aluminium orthophosphate (space group #82) by r²SCAN -> C33 66.56 GPa, C44 17.31 GPa
ZrWSe2S2 (space group P3m1) by GFN1-xTB (tight binding) (remark: doubtful: it relaxed to a cell whose proportions differ from the given one's by over 8%) -> C33 73.97 GPa, C44 8.75 GPa
α-germanium(II) telluride (space group #160) by GGA-PBEsol -> C33 51.65 GPa, C44 35.90 GPa, Poisson's ratio (Hill) 0.204, polycrystalline P-wave velocity 3.667 km s⁻¹, polycrystalline transverse sound velocity 2.235 km s⁻¹, θD from elastic constants 243.8 K [experimental value: Poisson's ratio 0.25 (rhombohedral, ceramic, 300 K, derived from ultrasonic sound velocities), longitudinal speed of sound 3437 m/s, transverse speed of sound 1.74 km/s (polycrystal, 300 K, resonant ultrasound), Debye temperature 205 K (trigonal, distorted NaCl, calorimetric, 3-D Debye fit to heat capacity, 50 K to room temperature)]
InScN2 (space group P3m1) by DFT-LDA -> C33 152.9 GPa, C44 49.46 GPa
Ga4InN5 (space group R-3m) by GGA-PBEsol -> C33 475.1 GPa, C44 122.4 GPa, Poisson's ratio (Hill) 0.245, polycrystalline P-wave velocity 7.177 km s⁻¹, polycrystalline transverse sound velocity 4.172 km s⁻¹, θD from elastic constants 639.4 K
CdMgTe2 (space group #156) by PW91 -> C33 60.23 GPa, C44 10.84 GPa, Poisson's ratio (Hill) 0.357, polycrystalline P-wave velocity 3.378 km s⁻¹, polycrystalline transverse sound velocity 1.593 km s⁻¹, θD from elastic constants 161.9 K
GeSi2 (space group P-3m1) by GGA-PBE -> C33 170.4 GPa, C44 51.72 GPa
In3ScO6 (space group #146) by GGA-PBE -> C33 211.4 GPa, C44 61.10 GPa, Poisson's ratio (Hill) 0.322, polycrystalline P-wave velocity 6.225 km s⁻¹, polycrystalline transverse sound velocity 3.191 km s⁻¹, θD from elastic constants 453.1 K
Pb7Sn (space group #156) by GGA-PBEsol -> C33 49.04 GPa, C44 7.07 GPa
Zn3SSeTe (space group #156) by GGA-PBEsol -> C33 118.6 GPa, C44 23.32 GPa, Poisson's ratio (Hill) 0.304, polycrystalline P-wave velocity 4.352 km s⁻¹, polycrystalline transverse sound velocity 2.310 km s⁻¹, θD from elastic constants 270.1 K
elemental sulfur (space group #152) by DFT-LDA -> C33 135.0 GPa, C44 21.96 GPa, Poisson's ratio (Hill) 0.288, polycrystalline P-wave velocity 3.877 km s⁻¹, polycrystalline transverse sound velocity 2.114 km s⁻¹, θD from elastic constants 253.5 K [experimental value: S (amorphous, glassy): Poisson's ratio 0.379 (273 K); S (α, orthorhombic, Fddd): Debye temperature 527 K (298 K)]
NbWSSe3 (space group P3m1) by GFN1-xTB (tight binding) -> C33 97.77 GPa, C44 1.82 GPa
ferroelectric LiNbO3 (space group R3c) by GGA-PBE -> C33 216.0 GPa, C44 47.72 GPa, Poisson's ratio (Hill) 0.270, polycrystalline P-wave velocity 6.316 km s⁻¹, polycrystalline transverse sound velocity 3.546 km s⁻¹, θD from elastic constants 530.3 K [experimental value: C33 245 GPa (single crystal), C44 60 GPa (trigonal, 298 K), Poisson's ratio 0.25, longitudinal speed of sound 6.57 km/s (acoustic velocity for backward Brillouin scattering), transverse speed of sound 3600 m/s (single crystal, quasi-shear wave, about 5 deg from Z axis in Y-Z plane), Debye temperature 583 K (4 to 10 K, calorimetric, niobium-rich crystal, heat capacity)]
TiVZn6 (space group P4/mmm) by GGA-PBE -> C33 146.8 GPa, C44 79.92 GPa
GaAlAsSb (space group #156) by GGA-PBE -> C33 119.0 GPa, C44 26.70 GPa, Poisson's ratio (Hill) 0.247, HV (empirical estimate) 5.023 GPa, polycrystalline P-wave velocity 4.658 km s⁻¹, polycrystalline transverse sound velocity 2.700 km s⁻¹
KPd2As2 (space group P4/mmm) by GGA-PBE -> C33 43.76 GPa, C44 31.86 GPa, Poisson's ratio (Hill) 0.292, polycrystalline P-wave velocity 3.261 km s⁻¹, polycrystalline transverse sound velocity 1.766 km s⁻¹, θD from elastic constants 212.5 K
YScAlN3 (space group #156) by GGA-PBE -> C33 410.5 GPa, C44 112.6 GPa, hole effective mass (harmonic mean over directions) 0.426 m_e
Ca2ZrTiO6 (space group #123) by GGA-PBE -> C33 322.1 GPa, C44 75.13 GPa
AlInN2 (space group R-3m) by GGA-PBE -> C33 444.0 GPa, C44 111.0 GPa, Poisson's ratio (Hill) 0.243, polycrystalline P-wave velocity 7.421 km s⁻¹, polycrystalline transverse sound velocity 4.321 km s⁻¹, θD from elastic constants 647.3 K
O3-type sodium cobalt oxide by GGA-PBEsol -> C33 227.4 GPa, C44 76.67 GPa
NbSnS4 (space group #187) by DFT-LDA -> C33 66.38 GPa, C44 1.50 GPa
zinc silicon nitride (space group #156) by revPBE+D3(BJ) -> C33 410.0 GPa, C44 59.97 GPa, Poisson's ratio (Hill) 0.291, polycrystalline P-wave velocity 7.784 km s⁻¹, polycrystalline transverse sound velocity 4.226 km s⁻¹, θD from elastic constants 643.5 K
Cs3CdCl5 (space group #140) by GGA-PBEsol -> C33 20.40 GPa, C44 9.89 GPa, Poisson's ratio (Hill) 0.266, polycrystalline P-wave velocity 2.444 km s⁻¹, polycrystalline transverse sound velocity 1.381 km s⁻¹, θD from elastic constants 140.2 K
WZrS4 (space group P-3m1) by GFN1-xTB (tight binding) (remark: doubtful: it relaxed to a cell whose proportions differ from the given one's by over 8%) -> C33 77.66 GPa, C44 9.01 GPa, Poisson's ratio (Hill) 0.315
SrSnHf2O6 (space group #123) by GGA-PBE -> C33 331.8 GPa, C44 71.00 GPa, Poisson's ratio (Hill) 0.270, polycrystalline P-wave velocity 6.069 km s⁻¹, polycrystalline transverse sound velocity 3.405 km s⁻¹, θD from elastic constants 466.2 K
Cs4WTeO6 (space group #143) by DFT-LDA -> C33 36.92 GPa, C44 3.10 GPa, Poisson's ratio (Hill) 0.404, polycrystalline P-wave velocity 2.551 km s⁻¹, polycrystalline transverse sound velocity 1.025 km s⁻¹, θD from elastic constants 118.2 K
TiMo3S8 (space group #187) by GFN1-xTB (tight binding) (remark: doubtful: it relaxed to a cell whose proportions differ from the given one's by over 8%) -> C33 80.30 GPa, C44 4.89 GPa
MgO (space group P42/mnm) by GGA-PBEsol -> C33 205.3 GPa, C44 44.47 GPa, Poisson's ratio (Hill) 0.352 [experimental value: MgO (rock salt, Fm-3m): Poisson's ratio 0.184 (293 K, Hill average of single-crystal constants, resonance)]
MgHgSe2 (space group #115) by DFT-LDA -> C33 59.94 GPa, C44 21.55 GPa, Poisson's ratio (Hill) 0.372, polycrystalline P-wave velocity 3.510 km s⁻¹, polycrystalline transverse sound velocity 1.583 km s⁻¹, θD from elastic constants 177.8 K
WSiAs (space group P4/nmm) by GGA-PBEsol -> C33 312.7 GPa, C44 99.21 GPa, Poisson's ratio (Hill) 0.302, polycrystalline P-wave velocity 5.354 km s⁻¹, polycrystalline transverse sound velocity 2.853 km s⁻¹, θD from elastic constants 382.8 K
epsilon-gallium monotelluride by rev-vdW-DF2 -> C33 29.05 GPa, C44 9.66 GPa, Poisson's ratio (Hill) 0.242
Bi3SbS6 (space group R3m) by DFT-LDA -> C33 54.60 GPa, C44 34.35 GPa, Poisson's ratio (Hill) 0.238